Simulation summary

* KCaP (P6_3/mmc, hexagonal): r2SCAN enthalpy of formation -0.86 eV per atom
* NiVO3 (Cc): r2SCAN+U atomic volume 9.8 Å³/atom
* Mg2VO3 (Imm2, orthorhombic): r2SCAN, by a search for non-collinear orders net magnetisation with non-collinear spins allowed 0.15 μB per formula unit
* EuHf(BO3)2 (R-3, rhombohedral): r2SCAN atomic volume 12.1 Å³/atom
* Zr2Pt3Ga2 (P6_3/mmc, hexagonal): PBE incompressibility 162 GPa
* diiron trioxide (Pna2_1, orthorhombic): HSE06 theoretical Eg^dir 3.32 eV, volumetric mass density 5.01 g/cm3; vs measured: Fe2O3 (Pna21): band gap 2.1 eV (film, Tauc plot); Fe2O3 (hexagonal, R-3c): density 5.25 g/cm³ (298 K)
* Ta3I7 (Cmce, orthorhombic): HSE06 theoretical E_gap 1.19 eV
* Bi2FeAlO6 (C2/m, monoclinic): r2SCAN+U volumetric mass density 7.43 g/cm3
* RbAlO2 (Pna21): PBE volumetric mass density 3.72 g/cm3, signed distance to the hull of all other phases (positive above) -146 meV atom⁻¹, atomisation energy per atom 5.12 eV per atom
* K2Pt5Cl12 (P-1): r2SCAN+rVV10 volumetric mass density 5.32 g/cm3, atomisation energy per atom 3.44 eV per atom
* Ba4Ta2O9 (P-3m1, trigonal): PBEsol magnetic moment per atom 0.00 μ_B/atom
* CaSn(BO3)2 (R-3c, rhombohedral): r2SCAN volumetric mass density 4.14 g/cm3, signed distance to the hull of all other phases (positive above) 9 meV atom⁻¹, atomisation energy per atom 6.10 eV per atom; vs measured: CaSn(BO3)2 (nordenskiöldine, R-3): density 4.2 g/cm³